Computed values

formula, space group, case, lab value, functional, remark, result
MnCdTe2, Cm, -1.5% uniaxial deformation along [100], -, DFT (PBEsol), -, conduction-band effective mass 1.19 mₑ
Ga2InB3As2P4, P1, -, -, DFT (PBEsol), -, crystallographic density D_x 4.533 g cm⁻³; mean nearest-neighbour distance 2.108 Å; lattice constant a 6.248 Å; length of lattice vector b 6.254 Å; cell parameter along the c axis 6.404 Å; average of the 4 shortest interatomic distances from the B site 2.126 Å
Nb2Se3, P2_1/m, -1% biaxial strain parallel to (001), -, SevenNet-0 (machine-learned potential), -, strain energy per atom 1.500 meV atom⁻¹; average in-plane stress (tensile positive) -1.179 GPa
cupric sulfide, Cccm, -, CuS (P63/mmc): volume = 17.01 Å³/atom (diffraction), PET-OMat-S (machine-learned potential), -, volume 18.1 Å3/atom
stannous oxide, Pmn2_1, -, -, SevenNet-0 (machine-learned potential), doubtful: it includes the strain energy of another functional's geometry, structural energy difference relative to the Cmce form -36.19 meV atom⁻¹
sphalerite zinc telluride, -, -, "highest zone-centre phonon = 177 cm⁻¹ (zinc blende, single crystal, 300 K, off-resonance Raman)", DFT (PBE), without LO-TO splitting, maximum zone-center phonon frequency (no LO-TO splitting) 168 1/cm
FeCd2AsO6, Cmc2_1, -, -, PBE+U, -, net spin moment 0.00 μB/atom
Ru2SrPbO6, Imm2, -, -, SevenNet-l3i5 (machine-learned potential), -, E_f -1.35 eV per atom